Computed values

| compound | symmetry | case | experimental value | functional | calculated band gap [eV] |
|---|---|---|---|---|---|
| Ni2GeTe | P3m1 | - | - | r2SCAN | 0.00 |
| ilmenite-type MgGeO3 | R-3, #148 | - | MgGeO3 (Pbca): optical gap 5.68 eV (polycrystal, 295 K, diffuse reflectance) | HSE06 | 5.94 |
| NaReN2 | P6_3/mmc, #194 | start: r²SCAN | - | GW (G0W0 from r2SCAN) | 1.00 |
| VW6Mo2As | P4/nmm, #129 | - | - | r2SCAN | 0.00 |
| In2Ge3Te3O18 | P321 | - | - | HSE06 | 3.63 |
| La2C2Te | C2/m, #12 | - | - | r2SCAN | 0.00 |
| Sr2TeI2 | P-3m1, #164 | - | - | rev-vdW-DF2 | 2.65 |
| Ag3PO4 | P-43n | - | - | HSE06 | 1.77 |
| EuTl2Sb2 | P-3m1 | - | - | r2SCAN | 0.00 |
| PbSi2O6 | C2/c | - | - | HSE06 | 3.17 |
| Li2Zn | I4/mmm | - | - | PBE | 0.00 |
| BaSc2Te4 | Pnma, #62 | - | - | r2SCAN+rVV10 | 0.66 |